Calculated properties

DFT (r2SCAN) run on K₂BaMo₂O₈ (R3̄m), uniaxial strain ε = -2% along [11̄00] (remark: without LO-TO splitting) finished: highest zone-center phonon frequency = 921 cm⁻¹
PET-OMat-S (machine-learned potential) run on CaYPt4In2 (P-6m2) (remark: without LO-TO splitting) finished: highest zone-center phonon frequency = 204 cm⁻¹
DFT (PBEsol) run on Hf₂W (C2/m) (remark: without LO-TO splitting) finished: highest zone-center phonon frequency = 172 cm⁻¹
DFT (r2SCAN) run on rutile GeO₂ (remark: without LO-TO splitting) finished: highest zone-center phonon frequency = 855 cm⁻¹ [observed: highest zone-centre phonon 873 cm⁻¹ (rutile-type, 300 K, micro-Raman spectroscopy)]
DFT (r2SCAN) run on Mg4MnSe2Te3 (Imm2) (remark: not the ground state; without LO-TO splitting) finished: highest zone-center phonon frequency = 303 cm⁻¹
DFT (PBEsol) run on Ba2MgIn3 (Cm), at 1.5 GPa (remark: without LO-TO splitting) finished: highest zone-center phonon frequency = 228 cm⁻¹
hybrid DFT (HSE06) run on KMg₄Sb₃ (R3̄m), +1% (0001) biaxial strain (remark: without LO-TO splitting) finished: highest zone-center phonon frequency = 308 cm⁻¹
PET-OMAD-S (machine-learned potential) run on CuAuSn (I4/mmm), +1.5% biaxial strain in the (001) plane, other dimensions held (remark: without LO-TO splitting) finished: highest zone-center phonon frequency = 171 cm⁻¹
GFN1-xTB (tight binding) run on wurtzite InN (P63mc) (remark: without LO-TO splitting) finished: highest zone-center phonon frequency = 432 cm⁻¹ [observed: InN (F-43m): highest zone-centre phonon 457 cm⁻¹ (film, Raman scattering)]
DFT (PBEsol) run on SnHg₂ZnS₄ (I4̄2m) (remark: without LO-TO splitting) finished: highest zone-center phonon frequency = 294 cm⁻¹
rev-vdW-DF2 run on rhombohedral Bi2Te3 (R-3m), +3% uniaxial strain along [11-20] (remark: without LO-TO splitting) finished: highest zone-center phonon frequency = 135 cm⁻¹ [observed: unstrained Bi2Te3 (tetradymite, R-3m): highest zone-centre phonon 134 cm⁻¹ (Raman spectroscopy)]
GFN1-xTB (tight binding) run on GaAl₃P₃Sb (Cm), uniaxial strain ε = -3% along [010] (remark: without LO-TO splitting) finished: highest zone-center phonon frequency = 410 cm⁻¹
DFT (PBEsol) run on CdHg₂Se₂Te (Imm2), with the lattice vectors of MgHg₂Se₂Te (remark: without LO-TO splitting) finished: highest zone-center phonon frequency = 185 cm⁻¹
DFT (PBEsol) run on CuIn4P4Se (R3m) (remark: without LO-TO splitting) finished: highest zone-center phonon frequency = 323 cm⁻¹
DFT (PBEsol) run on ScPtGa (P6̄2m) (remark: without LO-TO splitting) finished: highest zone-center phonon frequency = 263 cm⁻¹
DFT (r2SCAN) run on Ga₇As₄Sb₃ (R3m), at 2 GPa (remark: without LO-TO splitting) finished: highest zone-center phonon frequency = 272 cm⁻¹
MACE-MPA-0 (machine-learned potential) run on CaZrSn₂O₇ (C2) (remark: without LO-TO splitting) finished: highest zone-center phonon frequency = 771 cm⁻¹
DFT (PBEsol) run on RuAl₅ (Pmmm) (remark: without LO-TO splitting) finished: highest zone-center phonon frequency = 424 cm⁻¹
r2SCAN+rVV10 run on NbMoTe₄ (P6̄m2) (remark: without LO-TO splitting) finished: highest zone-center phonon frequency = 279 cm⁻¹
MACE-MPA-0 (machine-learned potential) run on Nb₅Mo (Cmmm), uniaxial strain ε = -2.4% along [010] (remark: without LO-TO splitting) finished: highest zone-center phonon frequency = 224 cm⁻¹
DFT (r2SCAN) run on InAl3N3P (Pm) (remark: without LO-TO splitting) finished: highest zone-center phonon frequency = 732 cm⁻¹
DFT-LDA run on Si₂Se₃ (R3̄m), with the lattice vectors of Ge₂Se₃ (remark: without LO-TO splitting) finished: highest zone-center phonon frequency = 385 cm⁻¹
HISS run on La₆Al₂O (Fm3̄m), uniaxial strain ε = +1.5% along [110] (remark: without LO-TO splitting) finished: highest zone-center phonon frequency = 308 cm⁻¹
DFT (r2SCAN) run on BiNbO₄ (P2/c) (remark: without LO-TO splitting) finished: highest zone-center phonon frequency = 741 cm⁻¹ [observed: BiNbO4 (Pnna): highest zone-centre phonon 894 cm⁻¹ (powder, Raman scattering at room temperature)]
PBEsol0 run on rock-salt CaO (Fm3̄m), -2% (110) biaxial strain (remark: without LO-TO splitting) finished: highest zone-center phonon frequency = 345 cm⁻¹ [observed: unstrained CaO (Fm-3m): highest zone-centre phonon 311 cm⁻¹]
DFT (PBEsol) run on InGaB₂As₄ (Amm2), with the lattice vectors of InGaB₂P₄ (remark: without LO-TO splitting) finished: highest zone-center phonon frequency = 660 cm⁻¹
hybrid DFT (HSE06) run on La₄NiGa₃ (Pmm2) (remark: without LO-TO splitting) finished: highest zone-center phonon frequency = 185 cm⁻¹
MACE-MPA-0 (machine-learned potential) run on Rb₂AgAuTe₂ (P6̄m2) (remark: without LO-TO splitting) finished: highest zone-center phonon frequency = 142 cm⁻¹
PET-OMat-S (machine-learned potential) run on Cs₂AuCdI (P4/nmm), at 8 GPa (remark: without LO-TO splitting) finished: highest zone-center phonon frequency = 134 cm⁻¹
DFT (r2SCAN) run on CsKCdO₂ (C2/m) (remark: without LO-TO splitting) finished: highest zone-center phonon frequency = 439 cm⁻¹
DFT (r2SCAN) run on Ag₃AsO₄ (P4̄3n), +1% (001) biaxial strain (remark: without LO-TO splitting) finished: highest zone-center phonon frequency = 771 cm⁻¹
r2SCAN+D3(BJ)-ATM run on rock-salt SrO (remark: without LO-TO splitting) finished: highest zone-center phonon frequency = 220 cm⁻¹ [observed: highest zone-centre phonon 224 cm⁻¹]